| Formula | Space group | System | experiment | Functional | Remark | V/N [Å³/atom] |
|---|---|---|---|---|---|---|
| Ti2VZn | #65 | - | - | SevenNet-l3i5 (machine-learned potential) | doubtful: it relaxed to a cell whose proportions differ from the given one's by over 8% | 15 |
| niobium(V) oxide | #43 | - | Nb2O5 (C2/c): volume = 11.91 Å³/atom (diffraction) | DFT (PBEsol) | doubtful | 24 |
| AgIn2AsS2 | #119 | at 1 GPa | - | SevenNet-0 (machine-learned potential) | - | 26 |
| HfTa2N | P4/nmm | - | - | MS1 | - | 15 |